Computed values

Experiment gives unstrained Ba2LaRuO6 (P-1) a volume of 15.59 Å³/atom (diffraction). When Ba2LaRuO6 in R-3 (+1% strain applied along the [0001] axis) is calculated with r2SCAN, the average volume per atom is 15.7 Å3/atom.
We ran PET-MAD-S 1.6 (machine-learned potential) on PbHgSSe in R-3m and found that its average volume per atom is 25.2 Å3/atom.
We ran PET-MAD-S 1.6 (machine-learned potential) on IrCu3 in C2/m ((001) plane strained biaxially by +2%) and found that its average volume per atom is 12.5 Å3/atom.
When V5Ru4Co in P4/mmm is calculated with PET-OMat-S (machine-learned potential), the average volume per atom is 13.3 Å3/atom.
We ran SevenNet-l3i5 (machine-learned potential) on ZrPt2Si2 in I4/mmm and found that its average volume per atom is 16.3 Å3/atom.
We ran SG4 on TaV2Si6 in C222 (under 7.5 GPa pressure) and found that its average volume per atom is 12.7 Å3/atom.
We ran SevenNet-0 (machine-learned potential) on ZnAl2B6 in P6/mmm (P6/mmm order with 50% unlike pairs) and found that its average volume per atom is 8.8 Å3/atom.
We ran PBEsol on Sr10N4SeS3 in P1 ((010) plane strained biaxially by -1%) and found that its average volume per atom is 24.3 Å3/atom.
When In3Al3As5Sb in P3m1 is calculated with r2SCAN, the average volume per atom is 26.6 Å3/atom.
We ran r2SCAN on TiVCSi in P-3m1 (-0.8% strain applied along the [0001] axis) and found that its average volume per atom is 12.0 Å3/atom.
When NiAs-type baria is calculated with LDA, the average volume per atom is 19.5 Å3/atom.
When K3BiAs6Se12 in P-3 is calculated with r2SCAN, the average volume per atom is 30.0 Å3/atom.
We ran rev-vdW-DF2 on VPtSe3Te in Pm and found that its average volume per atom is 21.9 Å3/atom.
When BaPtTeS6 in P-31c is calculated with PET-OMat-S (machine-learned potential), the average volume per atom is 27.2 Å3/atom.
We ran BEEF-vdW on Pb2Sn2SSe3 in P4mm and found that its average volume per atom is 29.5 Å3/atom.
When unstrained ZrO2 (Pca21) is measured, the volume is 11.28 Å³/atom (diffraction). We ran PET-MAD-S 1.6 (machine-learned potential) on ferroelectric orthorhombic zirconium(IV) oxide ((010) plane strained biaxially by -1.5%) and found that its average volume per atom is 11.1 Å3/atom.
When CaCoSb2 in P4/nmm (at 6 GPa) is calculated with r2SCAN+rVV10, the average volume per atom is 21.0 Å3/atom.
When NiAgPd2In2 in P3m1 ((11-20) plane strained biaxially by +2%) is calculated with PBEsol, the average volume per atom is 16.2 Å3/atom.
When MnP-type MoAs in Pnma is calculated with HSEsol, the average volume per atom is 15.6 Å3/atom.
We ran SevenNet-0 (machine-learned potential) on Mg2HgZnTe4 in P3m1 and found that its average volume per atom is 33.8 Å3/atom.
We ran PBEsol on Sc5InTe4 in I4/m (under 0.5 GPa pressure) and found that its average volume per atom is 24.3 Å3/atom.
We ran r2SCAN on Ta4V6PbSi in P-3m1 and found that its average volume per atom is 15.5 Å3/atom.
When Hf5C4S in R-3m is calculated with PBEsol, the average volume per atom is 13.2 Å3/atom.
We ran PBEsol on LaMnSbO6 in P312 and found that its average volume per atom is 13.1 Å3/atom.
When Sn2Cd3SeTe4 in I4mm is calculated with PBEsol, the average volume per atom is 27.7 Å3/atom.
When SnGe3Pb6 in I-4m2 is calculated with MS1, the average volume per atom is 35.0 Å3/atom.
We ran SevenNet-l3i5 (machine-learned potential) on Pd3In in Pm-3m (+0.8% strain applied along the [111] axis) and found that its average volume per atom is 16.6 Å3/atom.
We ran r2SCAN on Ag2TiN2 in P-3m1 and found that its average volume per atom is 12.5 Å3/atom.
We ran MACE-MPA-0 (machine-learned potential) on Ti2Fe2Ir2SnAl in P-4m2 (-1% uniaxial strain along [110]) and found that its average volume per atom is 14.3 Å3/atom.
We ran MACE-MPA-0 (machine-learned potential) on Co3Cu3Sn2 in Pmmm (-2% strain applied along the [010] axis) and found that its average volume per atom is 13.5 Å3/atom.
We ran PBEsol on Ir2CoNiAl4 in P4mm and found that its average volume per atom is 12.5 Å3/atom.
We ran PET-MAD-S 1.6 (machine-learned potential) on Pb2Ge3Se5 in R-3m and found that its average volume per atom is 25.3 Å3/atom.